- AsGa3Sb2(11-20) surface (No. 156), 4.2 Å film: DFT (PBEsol) nearest-neighbor distance averaged over all atoms 2.508 angstrom, extent of the slab's atomic coordinates along the surface normal 2.876 angstrom, minimum distance between any two atoms 2.405 angstrom
- zirconium silicon sulfide (ZrSiS) (No. 129), (100) slab, 3.5 Å film: r2SCAN meta-GGA electron work function 4.70 eV
- PtGa (P213), Hg substituting for Ga, 1 in 16: DFT (PBEsol) (remark: doubtful: it includes the strain energy of another functional's geometry) substitution energy E_sub 1.85 eV
- HfTiO4 (I41/amd), (110) surface, 9.6 Å film: PET-MAD-S 1.6 (machine-learned potential) surface energy per unit area 1.14 J m-2
- alpha-platinum dioxide (No. 164), free-standing 2D crystal, 1 layer: r2SCAN+D3(BJ) (remark: doubtful) direction-averaged hole mass mh (harmonic mean) 3.042 m_0
- melilite-type Ba2Ge2O7Zn, point defect Ga_Ge, 1 in 4: DFT (PBEsol) substitution energy E_sub 2.14 eV
- CN2Ta6 (No. 162): r2SCAN meta-GGA heat of formation -0.92 eV per atom
- HfO2 (P42/nmc), (100) surface, 14.4 Å film: DFT (PBE) E_vac − E_CBM 2.00 eV [observed: HfO2 (phase not stated): electron affinity 2.5 eV]
- ordered Cd0.5Zn0.5O(010) surface (No. 8), 6.8 Å film: DFT (PBE) E_vac − E_CBM 4.90 eV
- Ag4AuCu7Sn4 (No. 215): PET-OMat-S (machine-learned potential) ω_max(Γ) of the simulation cell 176.7 cm⁻¹
- ordered Li2MgSi0.5Sn0.5 (No. 35), point defect Bi_Sn, 1 in 4: DFT (PBEsol) lattice constant a 9.164 angstrom, b 9.155 angstrom, unit cell dimension c 6.686 angstrom, average distance from the dopant site to its 14 nearest neighbors 3.115 angstrom, lattice volume change on a per-atom basis 1.326 %
- Ge5Si6Sn (No. 156), point defect Ge_i^{×}, 36-atom cell: PBEsol0 (remark: doubtful: the moment doesn't fit the electron count, so bands are partly filled on this k-mesh) total magnetic moment per cell 0.504 μB, maximum local spin moment 0.042 μB
- pyrite-type PtSb2 (Pa-3), Ir substituting for Pt, 1 in 8: DFT (PBEsol) N(E) within ~0.4 eV of EF 0.218 states/eV per atom
- B11 ZrAg (P4/nmm), (110) surface, 7.3 Å film: r2SCAN meta-GGA surface energy per unit area 1.62 J m-2
- CaGeHNi (No. 129), point defect Ga_Ge, 12.5% Ga: vdW-DF-C09 N(E) within ~0.4 eV of EF 0.389 states/eV per atom
- ordered W0.5Mo0.5Al5 (No. 149): DFT (PBE) N(E) within ~0.4 eV of EF 0.187 states/eV per atom
- 3R-MoS2 (R3m), sheet, 1 layer: DFT-LDA ionization energy 6.04 eV [observed: MoS2 (2H monolayer, P63/mmc): ionisation energy 6.02 eV (monolayer, UPS)]
- Ge3Si2Sn(010) surface (No. 44), 6.1 Å film, hydrogen-capped: DFT (PBE) film thickness t between the outermost non-hydrogen atom centers 4.255 angstrom, shortest distance between non-H atoms 2.406 angstrom
- ordered Sn0.375Si0.125Ge0.5 (No. 215): DFT (PBEsol) N(E) within ~0.4 eV of EF 0.063 states/eV per atom, G_VRH 35.18 GPa, VRH-averaged elastic modulus E 87.70 GPa, enthalpy of mixing ΔH_mix from the F-43m end members SiGe and SnGe 28.69 meV per atom
- MgO8P2Si (No. 38), point defect V_P^{×} (site 2 of 2), 24-atom cell: r2SCAN meta-GGA mean outward NN displacement Δr around the defect -0.055 angstrom, greatest distance moved by any host atom 0.431 angstrom
- ordered YSc0.5In0.5N2(11-20) surface (No. 166), 6.7 Å film: DFT-LDA calculated bandgap 1.04 eV
- ordered Ge0.75Si0.25(010) surface (No. 44), 6.5 Å film, hydrogen-capped: r2SCAN+D3(BJ) E_vac − E_CBM 3.51 eV
- Cd3S2Se (No. 156): DFT (PBE) calculated max. energy gap near EF 0.803 eV, calculated energy separation between the highest filled and lowest empty states 0.803 eV
- Mg2Pt3O8 (R-3m): HSEsol calculated min. direct gap 3.477 eV
- iron arsenic sulfide (FeAsS) (No. 14), (100) slab, 5.2 Å film: DFT-LDA (remark: doubtful) electron work function 4.95 eV
- SeTeW, point defect P_Se in a sheet, 1 in 12: r2SCAN meta-GGA substitution energy E_sub 1.27 eV
- ordered Ga0.25Al0.75P0.25As0.75(11-20) surface (No. 160), 4.0 Å film: DFT (PBE) ionization energy 5.63 eV
- Se2SnZn (No. 160), free-standing 2D crystal, 1 layer: PBE+D3(BJ) (remark: doubtful) ionization energy 5.29 eV
- Bi2Ge2Te5 (No. 8): PET-OMat-S (machine-learned potential) heat of formation -0.11 eV per atom [observed: Bi2Ge2Te5 (P-3m1): formation enthalpy -210 kJ/mol (powder, 298 K, EMF of concentration cells)]
- AsMn2PS6, free-standing 2D crystal: PET-OMat-S (machine-learned potential) (remark: doubtful: the cell and its end members may not have kept one structure) alloy formation energy referenced to the corresponding MnPS3 and MnAsS3 sheets -6.038 meV per atom
- In4NAs3 (R3m), (11-20) surface, 10.2 Å film: DFT-LDA nearest-neighbor distance averaged over all atoms 2.410 angstrom, extent of the slab's atomic coordinates along the surface normal 9.157 angstrom, minimum distance between any two atoms 2.055 angstrom
- In2GaP3 (Imm2), neutral In-on-Ga antisite, 30-atom cell: r2SCAN meta-GGA mean outward NN displacement Δr around the defect 0.146 angstrom, greatest distance moved by any host atom 0.154 angstrom